Calculations on a nanosheet of InSb₂Te₄ in No. 166 (2 layers) with HSE06+D3(BJ) yield a density of states N(E) averaged over approximately EF ± 0.2 eV of 0.374 states/eV per atom.
With HSE06 hybrid DFT, we obtain for the (001) Sn₃Se₄ surface in No. 12 (18.6 Å film) (remark: doubtful: it includes the strain energy of another functional's geometry) a γ_surf of 0.36 J/m2.
With r2SCAN meta-GGA, we obtain for CoPt7 in Fm-3m a calculated bandgap energy of 0.00 eV.
With r2SCAN meta-GGA, we obtain for the (101) La₅Ga₄Al surface in No. 123 (14.6 Å film) a γ_surf of 1.11 J/m2.
With HSE06 hybrid DFT, we obtain for the (110) WRu₂Ga surface in No. 123 (6.3 Å film) (remark: doubtful: it includes the strain energy of another functional's geometry) a γ_surf of 2.50 J/m2.
With r2SCAN meta-GGA, we obtain for a neutral Ti-on-Al antisite defect (Ti_Al) in Ti₃Co₂Al₃ in No. 189 (24-atom cell) a density of states N(E) averaged over approximately EF ± 0.4 eV of 0.711 states/eV per atom.
With HSE06+D3(BJ), we obtain for In2AlGaSe3Te in Pm a calculated bandgap energy of 1.40 eV.
Calculations on the (100) CaRhNiSi₂ surface in No. 119 (4.0 Å film) with r2SCAN meta-GGA yield a WF of 4.06 eV.
Calculations on Cs₃KNiO₄ in No. 8 with PET-OMat-S (machine-learned potential) yield an incompressibility of 21 GPa.
Calculations on a neutral Al monovacancy (V_Al) (next to 1 N) in Al₃NP₂ in No. 186 (48-atom cell) with DFT (PBEsol) yield a calculated occupied-unoccupied gap of 0.000 eV.
Calculations on Mg₃Ir₂ZnSi₂ in No. 8 with DFT (PBEsol) yield an average volume per atom of 15.9 Å^3/atom.
Calculations on a sheet of Pt3NiO8 with DFT-LDA yield an IP of 7.41 eV.
Calculations on Mg₂Pb₂SnS₅ in No. 12 with r2SCAN meta-GGA yield a lattice parameter a of 6.855 Å, a b lattice parameter of 3.958 Å and a length of lattice vector c of 16.78 Å.
Calculations on P replacing O (P_O) (4-fold site) in RbCrS₂O₈ in No. 147 (1 in 24) with HSE06 hybrid DFT (remark: doubtful: the run may have ended in a false, metastable or unconverged electronic or spin state) yield a total spin magnetic moment of the cell of 10 μ_B.
With r²SCAN+rVV10, we obtain for the (10-10) AgCuF₆ surface in No. 148 (6.1 Å film) an IP of 9.13 eV.
Calculations on a neutral Si vacancy (12-fold site) in TiCo6Si5 in P2/m (48-atom cell, from the pure elements) with PET-OMat-S (machine-learned potential) yield a defect formation energy of 0.66 eV.
Calculations on the (100) CaAuAl surface in No. 129 (19.3 Å film) with MS-B86bl yield a WF of 3.43 eV.
With HSE06 hybrid DFT, we obtain for Hf replacing Lu (Hf_Lu) (site 2 of 2) in Lu₂SiO₅ in No. 14 (1 in 8) a calculated largest energy gap near the Fermi level of 4.750 eV, a calculated occupied-unoccupied gap of 1.426 eV and a total spin magnetic moment of the cell of 1 μ_B. Experimentally, undoped Lu2SiO5 (C2/c) has an optical gap of 6.6 eV (8 K).
With r2SCAN meta-GGA, we obtain for Ni replacing Fe (Ni_Fe) in FeB₄ in No. 58 (1 in 8) an energy of substitution of 1.09 eV.
With r2SCAN meta-GGA, we obtain for the (001) MgB₂C₂ surface in No. 58 (8.3 Å film) an IP of 5.23 eV.
Calculations on HfCo₄Ag in No. 216 with r²SCAN+rVV10 yield a density of states N(E) averaged over approximately EF ± 0.4 eV of 0.924 states/eV per atom, a spin polarization near the Fermi level of -55.81 % and a largest atomic spin magnetic moment of 1.762 μ_B.
Calculations on a neutral In monovacancy (V_In) (7-fold site) in Co₃In₇ in No. 229 (40-atom cell) with DFT (PBEsol) yield a density of states N(E) averaged over approximately EF ± 0.4 eV of 0.904 states/eV per atom, a spin polarization near the Fermi level of -30.47 %, a total spin magnetic moment of the cell of 6.346 μ_B and a largest atomic spin magnetic moment of 0.962 μ_B.
Calculations on the (110) Zn₂OS surface in No. 122 (7.0 Å film) with DFT (PBEsol) yield a γ_surf of 0.66 J/m2.
Calculations on the (100) Mg₄Rh₃Cu surface in No. 139 (4.4 Å film) with HISS yield a calculated bandgap energy of 0.00 eV.
With DFT (PBEsol), we obtain for Ta replacing Nb (Ta_Nb) in high-temperature tetragonal NbPO₅ (1 in 4) an energy of substitution of -0.56 eV.
Calculations on Hf3Cu6Ga5 in C2/m with r2SCAN meta-GGA yield a lattice parameter a of 12.34 Å, a b lattice parameter of 8.755 Å and a length of lattice vector c of 4.046 Å.
Calculations on Pb substituting for Ge in LaRh6Ge3As in P-6m2 (1 in 9) with HSE06 hybrid DFT yield an energy of substitution of 1.87 eV.
Calculations on the (001) YPo surface in No. 225 (6.2 Å film) with HISS yield a calculated bandgap energy of 0.00 eV.
With DFT (PBEsol), we obtain for Cl replacing O (Cl_O) (site 1 of 3) in La₂HfO₅ in No. 15 (10% Cl) a total spin magnetic moment of the cell of 1 μ_B and a largest atomic spin magnetic moment of 0.077 μ_B.
With DFT (PBEsol), we obtain for the (10-10) Sr₂Pt₃Zn₆ surface in No. 189 (6.7 Å film) a γ_surf of 1.00 J/m2.
With MACE-MPA-0 (machine-learned potential), we obtain for Sc₂ZrIn in No. 119 a min. optical phonon freq. at Γ (imag. as negative) of 95.45 cm-1.
With r²SCAN+rVV10, we obtain for Ba₃SrFe₂O₉ in No. 164 (remark: not the ground state) a largest atomic spin magnetic moment of 2.425 μ_B.